r2SCAN+rVV10 predicts that S8 Sn1 Ti2 Zr1 (P3m1) has a hole mass (harmonic mean over directions) of 0.971 m_e.

HSE06 predicts that Sr4Cd5La (P4/mmm) has a volume of 33.2 Å³ per atom.

PBEsol+SOC gives Ca3 Fe2 O9 Ru1 (P4/mmm) (in the Sr3RuFe2O9 lattice) a density of states within about 0.4 eV of the Fermi level of 0.417 states/eV per atom, a largest spin moment on one atom of 2.865 μB and a largest orbital moment on one atom, in size of 0.028 μB.

r2SCAN gives Al1 Co1 Cu1 Ti1 (F-43m) a lattice constant a of 5.879 Å, a density of 6.450 g/cm³ and a mean distance to the nearest neighbour of 2.546 Å.

HSE06 predicts that K2OsBr6 (Fm-3m) (-1% uniaxial strain along [111]) (remark: doubtful: the cells may be in different spin or electronic states, so their differences needn't come from the stated change) has a largest spin moment on one atom of 1.638 μB.

EAM (force field) gives Co1 W3 (Fm-3m) (remark: without LO-TO splitting) a highest zone-center phonon frequency of 209 cm⁻¹.

PET-OMAD-S (machine-learned potential) gives Mo6 Ti1 (Fmmm) a bulk modulus of 229 GPa.

LDA predicts that Ga2 V1 (P6222) (remark: doubtful: it includes the strain energy of another functional's geometry) has a formation energy of -0.04 eV per atom.

r2SCAN predicts that Cu2ZnGeSe4 (Pmn21) (+1.6% biaxial strain in the (100) plane, other dimensions held) has an energy relative to the unstrained cell of 5.167 meV/atom and a mean in-plane stress, positive in tension of 2.403 GPa.

HSE06 gives ordered InTe0.5S0.5 (Ima2) ((001)-plane biaxial strain: +1.2%) a calculated band gap of 0.46 eV.

r2SCAN gives Ga1 Rh2 Zr1 (Fm-3m) a formation energy of -0.91 eV per atom.

SOGGA11 gives H4 Mg2 Pd1 (I4/mmm) a lowest optical phonon at the zone centre (negative if imaginary) of 120.6 cm⁻¹.

PBEsol predicts that Fe9 Ge1 (C2/m) (uniaxial strain ∥ [001]: +2.4%) (remark: doubtful) has a density of states within about 0.2 eV of the Fermi level of 0.807 states/eV per atom.

PBEsol gives N5 Ti4 (I4/m) ([110]–[001] shear strain: +5.4%) (remark: doubtful: two programs disagree under PBEsol) an extinction coefficient at 589 nm of 1.986.

Experiment gives Cu3Sn (Pmmn) a volume of 14.05 Å³/atom (diffraction). r2SCAN predicts that epsilon-Cu3Sn (Pmmn) has a volume of 14.1 Å³ per atom.

HSE06 predicts that Li4 N2 Ni1 (Immm) (remark: not the ground state) has a volume of 12.4 Å³ per atom.